Calculated properties

Sr₂CeIrO₆ (P2₁/c) by PBEsol -> closest atom–atom distance 1.988 Å
FeCo₃Ge (Cmcm) by PBEsol -> E_f -0.13 eV/atom
Mg₆Sc₆ZrTi₂ (Fmmm) by PBEsol -> E_f -0.02 eV/atom
AgNi₂GaF₈ (Cmmm) by PBEsol+DMFT -> theoretical band-gap energy 3.18 eV
Zr₂Pt₃Si₄ (P2₁/c), neutral vacant silicon site (11-fold site), 36 atoms per supercell by r2SCAN (remark: doubtful: the cells may differ in a second way, such as a distortion that only some of them made, so their differences needn't come from the stated change) -> largest atomic shift in the host crystal 0.237 Å
alpha-MoO₃, iron atom occupying a molybdenum lattice site, dopant: Fe, 12.5% by r2SCAN+rVV10 (remark: doubtful) -> theoretical width of the largest electronic gap close to EF 0.955 eV, theoretical electronic gap between occupied and empty levels 0.955 eV; vs expt.: undoped MoO3 (orthorhombic alpha-MoO3, Pnma): band gap = 3.2 eV
Sb2SSe2 (R3m), sheet, 3 layers by HSE06+D3 -> theoretical Eg^dir 0.415 eV; vs expt.: Sb2SSe2 (alloy, Pnma): band gap = 1.25 eV (nanostructure, optical absorption)
NbVMo₃ (Cmcm), (001) face, 6.6 Å thick layer by r2SCAN+D3(BJ)-ATM -> surface energy per unit area 3.20 J m⁻²
Ni7Zn3 (C2/m), (110) surface, 10.3 Å film by HSE06 (remark: doubtful: it includes the strain energy of another functional's geometry) -> surface energy per unit area 1.61 J m⁻²
Fe₂Pd₃Pt₃ (Fmmm) by LDA (remark: not the ground state) -> mean atomic volume 13.8 Å3/atom
Ta2Re3W2 (Cm) by PET-OMAD-S (machine-learned potential) -> Voigt–Reuss–Hill shear modulus 109.1 GPa, Young's modulus (Voigt–Reuss–Hill average) 290.9 GPa, maximum phonon frequency at Γ (simulation cell) 200.4 cm^-1, energy of mixing ΔE_mix (reference states: Ta₂W₅ and Ta₂Re₅, both in space group C2/m) -54.69 meV/atom, νH 0.333, longitudinal acoustic velocity (polycrystalline average) 4.733 km/s
CuCd₂GaTeS₃ (Cm) by r2SCAN -> E_f -0.63 eV/atom